Q: What does PBEsol+DMFT give for tetragonal TiNb<sub>2</sub>Mn<sub>3</sub> (No. 123) (+3.6% uniaxial deformation along [001])?
A: The calculated band gap E<sub>g</sub> is 0.00 eV.

Q: What does r²SCAN give for monoclinic ordered Hf<sub>0.5</sub>Ti<sub>0.5</sub>TaO<sub>4</sub> (No. 10)?
A: The density of states within about 0.4 eV of the Fermi energy is 0.289 states/eV per atom, the degree of spin polarisation around E<sub>F</sub> is 69.93 % and the largest local magnetic moment (spin contribution) is 0.928 μB.

Task: estimate the PET-OMat-S (machine-learned potential) result for tetragonal BaEu<sub>4</sub>Y<sub>4</sub> (No. 139).
Answer: K<sub>0</sub> 20 GPa

Q: What does N12 give for tetragonal MgAu<sub>2</sub>GeSe<sub>4</sub> (No. 121)?
A: The calculated band gap E<sub>g</sub> is 0.00 eV.

Q: What does vdW-DF-C09 give for orthorhombic Mg<sub>3</sub>YLu<sub>2</sub>Pd<sub>2</sub>Au (No. 38)?
A: The calculated band gap E<sub>g</sub> is 0.00 eV.

Task: estimate the GGA-PBEsol result for Mg3Y2CuAu (Amm2).
Answer: cell volume per atom 22.7 A^3/atom

Task: estimate the HSE06+D3 result for triclinic C<sub>9</sub>H<sub>6</sub>AuClN<sub>3</sub>PS<sub>3</sub> (No. 2).
Answer: cell volume per atom 14.5 A^3/atom
In experiments on C9H6AuClN3PS3 (P-1), the volume is 14.09 Å³/atom (100 K, diffraction).

Q: What does HSE06+D3 give for orthorhombic C<sub>2</sub>Cl<sub>4</sub>N<sub>3</sub>P (No. 63) (-2% uniaxial deformation along [001])?
A: The cell volume per atom is 20.2 A^3/atom.